| Formula | Space group | Case | Method | Remark | Result | measured |
|---|---|---|---|---|---|---|
| Cs2Sn2Cl3Br3 | P-4m2 | - | DFT-PBE | without LO-TO splitting | highest optical phonon frequency at Γ 182 cm-1 | - |
| Hf2Zr5CN6 | Cm | (001) in-plane biaxial strain of +1.2% | DFT-PBEsol | - | volume per atom 12.0 A^3/atom | - |
| Li2AsPS6 | Cm | (100) in-plane biaxial strain of +2% | PBE+SOC | doubtful | mh* (harmonic average over directions) 1.130 m0 | - |
| Sc2InAlO6 | R3 | - | DFT (LDA) | doubtful | mh* (harmonic average over directions) 1.837 m0 | - |
| HgZnSSe | P3m1 | +0.5% biaxial strain in the (11-20) plane | PET-MAD-S 1.6 (machine-learned potential) | - | volume per atom 24.4 A^3/atom | - |
| AlFe3O6 | R3 | - | r²SCAN+rVV10 | - | net magnetic moment μ 0.50 μ_B/atom | - |
| Ta3W2Cr3N4 | P4mm | (001) in-plane biaxial strain of -1.2% | PET-OMAD-S (machine-learned potential) | - | E_strained − E_unstrained 7.453 meV/atom; average in-plane normal stress (+ tensile, − compressive) -9.054 GPa | - |
| CuCo5S8 | F-43m | - | rSCAN | - | D(E) averaged from about 0.4 eV below to about 0.4 eV above EF 0.512 states/eV per atom | - |
| TiRuIr2O8 | Cmm2 | ε_[010] = +0.8%, uniaxial | DFT-PBE | - | lattice parameter a 6.460 angstrom; cell parameter along the b axis 6.546 angstrom; lattice parameter c 6.199 angstrom; ρ 8.379 g/cm3; average nearest-neighbor distance 1.980 angstrom; shortest center-to-vertex distance in the O coordination polyhedron 1.977 angstrom | - |
| InNbO4 | Cmmm | lattice parameters set to BiNbO4 values | DFT-PBEsol | - | electron effective mass m* 0.42 m0 | - |
| Be3CdO4 | I-42m | on the lattice of Be3ZnO4 | MACE-MPA-0 (machine-learned potential) | - | C44 110.0 GPa; ν_VRH 0.346; vL (polycrystal) 8.287 km s⁻¹; S-wave velocity of the polycrystalline material 4.025 km s⁻¹; ΘD (elastic) 668.4 K | - |
| MoSSe | P63mc | - | MACE-MPA-0+D3(BJ) (machine-learned potential) | - | energy per atom referenced to the P-6m2 atomic arrangement -1.180 meV/atom | - |
| Li3Ga2 | R-3m | on the lattice of Li3Al2 | DFT-PBEsol | - | D(E) averaged from about 0.2 eV below to about 0.2 eV above EF 0.195 states/eV per atom | - |
| IrRh2Al3 | Cmmm | - | PET-OMAD-S (machine-learned potential) | - | frequency of the lowest Γ-point optical mode (negative values denote imaginary frequencies) 120.4 cm-1 | - |
| In3GaSe3S | - | two-dimensional (2D) nanosheet, strained +1.2% along both in-plane axes | DFT-r2SCAN | doubtful | electron affinity χ 4.12 eV | - |
| Zr3TiO8 | C222 | -0.75% biaxial strain in the (100) plane | MACE-MPA-0 (machine-learned potential) | - | E_strained − E_unstrained 0.918 meV/atom; average in-plane normal stress (+ tensile, − compressive) -1.387 GPa | - |
| B-Nb2O5 | C2/c | ε_[010] = +2%, uniaxial | HSE06@PBE | - | calculated band gap 4.49 eV | unstrained Nb2O5 (phase not stated): band gap 3.4 eV (approximate) |
| Ni3S4 | Fd-3m | - | DFT (LDA) | - | volume per atom 14.0 A^3/atom | volume 15.10 Å³/atom (diffraction) |
| zinc-blende AlAs | - | - | DFT-r2SCAN | - | G_Hill 44.68 GPa; isotropic Young's modulus in the Voigt–Reuss–Hill (VRH) scheme 112.2 GPa; C11 117.0 GPa; C12 56.15 GPa; C44 57.79 GPa | shear modulus 44 GPa, Young's modulus 116 GPa, C11 119.3 GPa (zinc blende, 300 K), C12 57.2 GPa (zinc blende, 300 K), C44 59.9 GPa (zinc blende, 77 K) |
| PdNiGe2 | P21/m | (010) in-plane biaxial strain of +4.5% | DFT-PBE | - | volume per atom 15.5 A^3/atom | - |
| WGeSi | Cmmm | (001) in-plane biaxial strain of -2.4% | SevenNet-l3i5 (machine-learned potential) | - | E_strained − E_unstrained 25.88 meV/atom; average in-plane normal stress (+ tensile, − compressive) -12.69 GPa | - |
| BiSbS2I2 | Pmn21 | ε_[100] = +1%, uniaxial | r²SCAN+rVV10 | - | calculated smallest direct gap 1.904 eV | - |
| SiGe | Cm | - | GFN1-xTB (tight binding) | without LO-TO splitting | highest optical phonon frequency at Γ 429 cm-1 | Si0.5Ge0.5 (diamond-type random alloy, Fd-3m): highest zone-centre phonon 490 cm⁻¹ (film, 300 K, Raman scattering) |
| Ge2SiN4 | Cc | +3.38% shear strain between [010] and [001] | AM05 | - | calculated band gap 2.65 eV | - |
| YbMg2Sb2 | P-3m1 | - | DFT-r2SCAN | - | volume per atom 28.0 A^3/atom | volume 28.24 Å³/atom (diffraction) |
| w-BN | - | - | PBE0 | - | calculated band gap 7.33 eV | BN (hexagonal, P63/mmc): band gap 6.5 eV (approximate) |
| zinc-blende GaP | F-43m | -3% biaxial strain in the (001) plane, other dimensions held | GW (G0W0@PBE) | - | calculated smallest direct gap 2.808 eV | unstrained GaP (zincblende, F-43m): smallest direct gap 2.78 eV (300 K, at zone centre) |
| rock-salt NbC | Fm-3m | - | revPBE | - | DOS at the Fermi level 0.367 states/eV per atom; average Fermi velocity 8.155 10⁵ m/s | - |
| Ga4TeSe3 | P3m1 | - | r²SCAN+rVV10 | - | mh* (harmonic average over directions) 0.208 m0 | - |
| C15 MgCu2 | - | (111) in-plane biaxial strain of -0.75% | DFT-PBE | - | D(E) averaged from about 0.2 eV below to about 0.2 eV above EF 0.410 states/eV per atom | - |
| Na3CuO3 | P42/mnm | - | DFT-PBEsol | doubtful | electron effective mass m* 2.83 m0 | - |
| Ba3Si6N2O12 | P-3 | - | DFT-r2SCAN | - | lattice parameter a 7.519 angstrom; lattice parameter c 6.488 angstrom; ρ 4.184 g/cm3; average nearest-neighbor distance 1.774 angstrom; shortest center-to-vertex distance in the Si coordination polyhedron 1.589 angstrom; maximum distance from Si to its first-shell neighbors 1.734 angstrom | a = 7.522, c = 6.468 Å (X-ray diffraction) |